CaMg3O4 in Cmmm, Bi substituting for Ca, 1 in 6 by optPBE-vdW → calculated widest gap near the Fermi level 2.918 eV, calculated gap between filled and empty levels 0.452 eV
α-PbO2-type SnO2 in Pbcn, Cu substituting for Sn, 1 in 16 by HISS → calculated widest gap near the Fermi level 1.586 eV, calculated gap between filled and empty levels 1.586 eV, net spin moment of the cell 1 μB, largest spin moment on one atom 0.571 μB; vs expt.: SnO2 (Pbcn): band gap = 3.74 eV (film, optical transmission)
MnSb2Te4 in P-1, Cr substituting for Mn (site 2 of 2), 1 in 4 by HSE06 (remark: not the ground state) → calculated widest gap near the Fermi level 0.217 eV, calculated gap between filled and empty levels 0.217 eV, net spin moment of the cell 19 μB, largest spin moment on one atom 4.398 μB
ScLuB2O6 in R-3 by HSE06 → calculated widest gap near the Fermi level 6.606 eV, calculated gap between filled and empty levels 6.606 eV
Be2LiNaP2 in P-3m1, neutral Na vacancy defect, 54-atom cell by HSE06 (remark: doubtful: the k-mesh, or the interpolation on it, may be too coarse) → calculated widest gap near the Fermi level 2.271 eV
TaLaBa2O6 in R-3, substitutional Ac impurity at the Ba site, 1 in 8 by HSE06 → calculated widest gap near the Fermi level 5.094 eV, calculated gap between filled and empty levels 0.000 eV
SnCu2Cl6 in R3 by HSE06+D3(BJ) (remark: doubtful) → calculated widest gap near the Fermi level 2.408 eV
GeSi13 in R3, neutral interstitial H, 28-atom cell by HSE06 → calculated widest gap near the Fermi level 1.003 eV, calculated gap between filled and empty levels 0.000 eV
PtTiSe4, substitutional In impurity at the Ti site in a sheet, 1 in 6 by HSE06 → calculated widest gap near the Fermi level 1.019 eV, calculated gap between filled and empty levels 0.000 eV
VCaF5 in C2/c by SCAN (remark: doubtful) → calculated widest gap near the Fermi level 3.211 eV
Ge3Si in C2 by HSE06 → calculated widest gap near the Fermi level 1.183 eV, calculated gap between filled and empty levels 1.183 eV
beta-Ge3N4 in P6_3/m, substitutional Ag impurity at the Ge site, 5.56% Ag by PBEsol → calculated widest gap near the Fermi level 1.417 eV, calculated gap between filled and empty levels 0.000 eV
RbBrCl2 in R-3m, substitutional Te impurity at the Br site, 1 in 12 by r2SCAN → calculated widest gap near the Fermi level 1.175 eV, calculated gap between filled and empty levels 0.000 eV
wolframite-type NbScO4, substitutional La impurity at the Sc site, 1 in 4 by HSE06 → calculated widest gap near the Fermi level 5.127 eV, calculated gap between filled and empty levels 5.127 eV; vs expt.: NbScO4 (P2/c): optical gap = 4.8 eV (from a fit with excitons, not a Tauc plot, at room temperature, by diffuse reflectance, on a powder)
GaInAs2 in C222, neutral As vacancy defect (site 2 of 2), 24-atom cell by N12 → calculated widest gap near the Fermi level 0.475 eV, calculated gap between filled and empty levels 0.000 eV; vs expt.: Ga0.5In0.5As (alloy, F-43m): band gap = 0.72 eV (polycrystal, 300 K, direct, n = 5e16 to 2.5e18 cm-3, photoconductivity)
roquesite (InCuS2), substitutional W impurity at the In site, 1 in 10 by HLE16 → calculated widest gap near the Fermi level 0.480 eV, calculated gap between filled and empty levels 0.116 eV; vs expt.: undoped InCuS2 (chalcopyrite, I-42d): band gap = 1.5 eV (298 K)
Al3Ga3As2Sb4 in Pmm2, substitutional Si impurity at the As site, 1 in 8 by r2SCAN → calculated widest gap near the Fermi level 0.481 eV, calculated gap between filled and empty levels 0.000 eV
Na4BeAlSi4O12Cl in I-4, Ca substituting for Na, 1 in 8 by PBEsol+D3(BJ) → calculated widest gap near the Fermi level 4.539 eV, calculated gap between filled and empty levels 0.000 eV
Ca2BiI in R-3m, neutral Bi vacancy, 28-atom cell by r2SCAN → calculated widest gap near the Fermi level 0.957 eV, calculated gap between filled and empty levels 0.000 eV
Sn5S6Se4 in Cm by HSE06+D3(BJ) → calculated widest gap near the Fermi level 1.625 eV, calculated gap between filled and empty levels 1.625 eV; vs expt.: SnS1.2Se0.8 (alloy, P-3m1): band gap = 1.71 eV (300 K, piezoreflectance)
HgO in P3221 by vdW-DF-C09 → calculated widest gap near the Fermi level 0.470 eV, calculated gap between filled and empty levels 0.470 eV; vs expt.: HgO (Pnma): band gap = 1.9 eV (powder)
trirutile VTa2O6, substitutional Au impurity at the Ta site, 1 in 8 by HSE06 (remark: not the ground state; doubtful: the cell isn't fully relaxed) → calculated widest gap near the Fermi level 1.384 eV, calculated gap between filled and empty levels 1.384 eV, net spin moment of the cell 8 μB, largest spin moment on one atom 1.659 μB
BeB2C2 in Pmmn, neutral interstitial Li, 40-atom cell by HSE06 → calculated widest gap near the Fermi level 0.827 eV, calculated gap between filled and empty levels 0.000 eV
NbInO4 in Pnc2, substitutional Zn impurity at the In site, 1 in 4 by HSE06 → calculated widest gap near the Fermi level 3.864 eV, calculated gap between filled and empty levels 0.356 eV, net spin moment of the cell 1 μB, largest spin moment on one atom 0.198 μB
β-SiC, substitutional Li impurity at the Si site, 1 in 27 by HSE12s → calculated widest gap near the Fermi level 0.234 eV, calculated gap between filled and empty levels 0.069 eV, net spin moment of the cell 3 μB, largest spin moment on one atom 0.380 μB; vs expt.: undoped SiC (3C, F-43m): band gap = 2.2 eV (bulk)
HfCaK2Se4 in P2/m by MS2 → calculated widest gap near the Fermi level 1.131 eV, calculated gap between filled and empty levels 1.131 eV
GaInN2 in Cm, substitutional Zn impurity at the In site (site 2 of 4), 1 in 8 by r2SCAN → calculated widest gap near the Fermi level 0.850 eV, calculated gap between filled and empty levels 0.000 eV; vs expt.: In0.5Ga0.5N (alloy, wurtzite, P63mc): band gap = 1.75 eV (film, 295 K, optical absorption)
Ag2SbBS4 in Pmn2_1, neutral B antisite on the S site (site 1 of 3), 32-atom cell by HSE06 (remark: doubtful) → calculated widest gap near the Fermi level 0.646 eV
CuBC4N4 in P-43m by BLYP+U → calculated widest gap near the Fermi level 3.755 eV, calculated gap between filled and empty levels 3.755 eV
ScInF4 in P-1, Ga substituting for Sc, 1 in 6 by HSE06 → calculated widest gap near the Fermi level 3.643 eV, calculated gap between filled and empty levels 3.643 eV
KPO2F2 in Pnma, neutral O interstitial, 24-atom cell by PBEsol → calculated widest gap near the Fermi level 3.550 eV, calculated gap between filled and empty levels 3.550 eV
In5AlAs3Sb3 in Pm by HSE06 → calculated widest gap near the Fermi level 0.350 eV, calculated gap between filled and empty levels 0.350 eV